Ge3Si5 (Cmm2), under 4 GPa by PBE (remark: without LO-TO splitting) => highest-frequency Γ mode without LO–TO splitting 499 1/cm
Ag3NiAl4 (R3) by PET-OMat-S (machine-learned potential) (remark: without LO-TO splitting) => highest-frequency Γ mode without LO–TO splitting 308 1/cm
IrNiSi4 (R-3m) by PET-OMat-S (machine-learned potential) (remark: without LO-TO splitting) => highest-frequency Γ mode without LO–TO splitting 389 1/cm
Mg2HfTiO6 (Fm-3m) by MACE-MPA-0 (machine-learned potential) (remark: without LO-TO splitting) => highest-frequency Γ mode without LO–TO splitting 912 1/cm
Pb2SSe (R-3m), at 4.5 GPa by PBEsol (remark: without LO-TO splitting) => highest-frequency Γ mode without LO–TO splitting 209 1/cm
Ru2MoCN2 (P3m1) by PET-MAD-S 1.6 (machine-learned potential) (remark: without LO-TO splitting) => highest-frequency Γ mode without LO–TO splitting 618 1/cm
NaAgO2 (C2/m), under +3% shear between [010] and [100] by vdW-DF-C09 (remark: without LO-TO splitting) => highest-frequency Γ mode without LO–TO splitting 559 1/cm
Al5GaN6 (P31m), under uniaxial strain of -4.5% in the [0001] direction, other dimensions fixed by PBEsol (remark: without LO-TO splitting) => highest-frequency Γ mode without LO–TO splitting 769 1/cm
LuTaO4 (Pc) by LDA (remark: without LO-TO splitting) => highest-frequency Γ mode without LO–TO splitting 827 1/cm
BiSb3Se3Te3 (R3m) by PET-OMat-S+D3(BJ) (machine-learned potential) (remark: without LO-TO splitting) => highest-frequency Γ mode without LO–TO splitting 188 1/cm
cubic rubidium trifluorozincate by PET-MAD-S 1.6 (machine-learned potential) (remark: without LO-TO splitting) => highest-frequency Γ mode without LO–TO splitting 376 1/cm
tetragonal rutile stannic oxide, (110) biaxial strain, ε = +1.5% by LDA (remark: without LO-TO splitting) => highest-frequency Γ mode without LO–TO splitting 723 1/cm [measured: unstrained SnO2 (rutile (cassiterite), P42/mnm): highest zone-centre phonon = 773 cm⁻¹ (Raman)]
HfMoN2 (P-3m1) by PET-OMat-S (machine-learned potential) (remark: without LO-TO splitting) => highest-frequency Γ mode without LO–TO splitting 506 1/cm
AlB2-type titanium diboride by r²SCAN (remark: without LO-TO splitting) => highest-frequency Γ mode without LO–TO splitting 894 1/cm
CdPbAs2 (P-4m2) by PET-MAD-S 1.6 (machine-learned potential) (remark: without LO-TO splitting) => highest-frequency Γ mode without LO–TO splitting 198 1/cm
rock-salt titanium mononitride (Fm-3m), (001) biaxial strain, ε = +3.6% by SCAN (remark: without LO-TO splitting) => highest-frequency Γ mode without LO–TO splitting 563 1/cm